Simulation summary

Task: estimate the Hartree-Fock result for geikielite (magnesium titanium trioxide).
Answer: volume 10.2 Å³/atom
Measurements on MgTiO3 (R-3) find a volume of 10.25 Å³/atom (diffraction).

Task: estimate the DFT (PBEsol) result for Co5Ga4Ge [P4/mmm].
Answer: volume 11.6 Å³/atom

Q: What does PET-OMat-S (machine-learned potential) give for Ru2RhAl3 [P4/mmm]?
A: The volume is 13.5 Å³/atom.

Q: What does MACE-MPA-0 (machine-learned potential) give for GeMgMn [P4/nmm, no. 129]?
A: The volume is 16.7 Å³/atom.
As measured, it has a volume of 17.21 Å³/atom (diffraction).

Task: estimate the HISS result for Pd2Ta [Fmmm, no. 69].
Answer: volume 15.6 Å³/atom
Experiment gives Pd2Ta (Immm) a volume of 15.36 Å³/atom (diffraction).

Q: What does SevenNet-0 (machine-learned potential) give for Ga3Pd2RhSc3 [P-62m, no. 189]?
A: The volume is 17.2 Å³/atom.

Task: estimate the rVV10 result for Nb2SnTe6 [C2/m, no. 12].
Answer: volume 30.0 Å³/atom

Q: What does DFT (PBEsol) give for RbCdInI4Br2 [C2]?
A: The volume is 41.3 Å³/atom.